Simulation summary

At the MACE-MPA-0 (machine-learned potential) level, HfSiO4 [No. 65] shows a formation enthalpy of -3.1 eV/atom. In the lab, HfSiO4 (I41/amd) shows a formation enthalpy of -2050 kJ/mol, or -3.542 eV/atom (powder, 298 K, drop solution calorimetry).
According to PET-OMat-S (machine-learned potential), Ta2Nb3N5 [C2] has a formation enthalpy of -1.2 eV/atom.
At the GGA-PBEsol level, PtCu6 [No. 12] (remark: doubtful: it includes the strain energy of another functional's geometry) shows a formation enthalpy of 0.0 eV/atom.
At the r²SCAN+rVV10 level, HfTiN2Br2 [No. 11] (remark: doubtful: it includes the strain energy of another functional's geometry) shows a formation enthalpy of -1.9 eV/atom.